First-principles data

crystal & symmetry & functional & remark & result & observed \\
\hline
orthorhombic Cs$_2$AgVS$_4$ & No. 70 & DFT-r2SCAN & - & unit-cell parameter a 5.850 Å; b lattice parameter 14.186 Å; c-axis length 24.556 Å & a = 5.846, b = 13.943, c = 24.241 Å (diffraction, on the paper's own axes) \\
cubic Ru$_2$TiSi & No. 225 & DFT-PBEsol & - & unit-cell parameter a 5.938 Å & a = 5.96 Å (L2_1, powder, XRD Rietveld refinement) \\
chalcopyrite AgInTe$_2$ & - & HSEsol & - & unit-cell parameter a 6.438 Å; c-axis length 12.670 Å & a = 6.43, c = 12.64 Å (chalcopyrite, polycrystal, X-ray powder diffraction) \\
tetragonal YB$_4$ & No. 127 & vdW-DF3-opt2 & - & unit-cell parameter a 7.078 Å; c-axis length 4.004 Å & a = 7.11, c = 4.019 Å (tetragonal) \\
RuO2 & P42/mnm & DFT-PBE & - & unit-cell parameter a 4.524 Å; c-axis length 3.120 Å & a = 4.497, c = 3.105 Å (rutile) \\
orthorhombic Co$_2$SiO$_4$ & No. 62 & PBE+D3 & D3 may have made this false & unit-cell parameter a 10.082 Å; b lattice parameter 5.955 Å; c-axis length 4.851 Å & a = 10.296, b = 5.998, c = 4.781 Å (diffraction, on the paper's own axes) \\
alpha-ThSi2-type LaSi$_2$ & No. 141 & DFT-PBE & - & unit-cell parameter a 4.334 Å; c-axis length 13.910 Å & a = 4.28, c = 13.75 Å (C_c (ThSi2 type)) \\
orthorhombic Rb$_2$AgVS$_4$ & No. 70 & AM05 & - & unit-cell parameter a 5.723 Å; b lattice parameter 13.624 Å; c-axis length 23.617 Å & a = 5.82, b = 13.359, c = 23.184 Å (diffraction, on the paper's own axes) \\
hexagonal Bi$_3$(TeO$_6$)(BO$_3$) & No. 173 & revPBE+D3 & - & unit-cell parameter a 8.858 Å; c-axis length 5.795 Å & a = 8.751, c = 5.898 Å (293 K, diffraction) \\
M'-YTaO$_4$ & - & DFT-PBE & - & unit-cell parameter a 5.145 Å; b lattice parameter 5.536 Å; c-axis length 5.333 Å; unit cell parameter beta 96.45 degrees & a = 5.108 Å (powder XRD, on the paper's own axes) \\
cubic Laves phase YbAl$_2$ & - & r²SCANh & - & unit-cell parameter a 7.872 Å & a = 7.884 Å (powder XRD) \\
monoclinic NiP2 & C2/c & vdW-DF2 & - & unit-cell parameter a 6.858 Å; b lattice parameter 5.736 Å; c-axis length 5.774 Å; unit cell parameter beta 118.94 degrees & a = 6.374, b = 5.616, c = 5.629 Å (single crystal, 100 K, single-crystal X-ray diffraction, on the paper's own axes) \\